First-principles data

With PW91, we obtain for BaCaHf2O6 in I-42m (at 1.5 GPa) a volume of 13.9 Å³ per atom.
Calculations on smithsonite (ZnCO3) in R-3c with PBEsol yield a volume of 9.3 Å³ per atom. Measurements on ZnCO3 (R-3c) find a volume of 9.39 Å³/atom (diffraction).
With PET-OMat-S (machine-learned potential), we obtain for BaSrTi2O6 in P4/mmm (P4/mmm order with 67% unlike pairs) (remark: doubtful: the cells may differ in a second way, such as a distortion that only some of them made, so their differences needn't come from the stated change) a volume of 12.7 Å³ per atom.
Calculations on antiperovskite Ti3TlN with SevenNet-l3i5 (machine-learned potential) yield a volume of 15.0 Å³ per atom.
With PBE, we obtain for Ga2AlInN2As2 in P3m1 a volume of 18.4 Å³ per atom.
Calculations on PbZnSeTe in R3m with SevenNet-l3i5 (machine-learned potential) yield a volume of 29.8 Å³ per atom.
With r²SCAN+rVV10, we obtain for BiTaC2 in P63mc a volume of 19.2 Å³ per atom.
Calculations on Ca3ZnF8 in Cmmm (-3.6% (100) biaxial strain) with PBE yield a volume of 14.7 Å³ per atom.
Calculations on h-MgO (at a pressure of 12 GPa) with PBEsol yield a volume of 10.2 Å³ per atom. Measurements on MgO (Fm-3m) at ambient pressure find a volume of 9.34 Å³/atom (296 K, diffraction).
With PBEsol, we obtain for Li6NBr3 in Fm-3m (at a pressure of 12 GPa) a volume of 13.6 Å³ per atom. Experiment gives Li6NBr3 (Fm-3m) at ambient pressure a volume of 17.59 Å³/atom (diffraction).
With r²SCAN, we obtain for α-Ta5Si3 in I4/mcm (+1% biaxial strain in the (110) plane) a volume of 16.0 Å³ per atom. In experiments on unstrained Ta5Si3 (I4/mcm), the volume is 15.44 Å³/atom (diffraction).
With PET-OMAD-S (machine-learned potential), we obtain for KBiZr2O6 in Amm2 (at 8 GPa) a volume of 13.5 Å³ per atom.
With PET-OMat-S (machine-learned potential), we obtain for VWN2 in Pmm2 (-0.8% uniaxial strain along [001]) a volume of 9.5 Å³ per atom.
With AM05, we obtain for Hg2STe in P3m1 (+1% (0001) biaxial strain) a volume of 31.3 Å³ per atom.
With r²SCAN, we obtain for WMo3N4 in P-3m1 (uniaxial strain ∥ [0001]: -0.75%) a volume of 10.0 Å³ per atom.
Calculations on Pt2Ge in Pnma with PBEsol yield a volume of 15.3 Å³ per atom.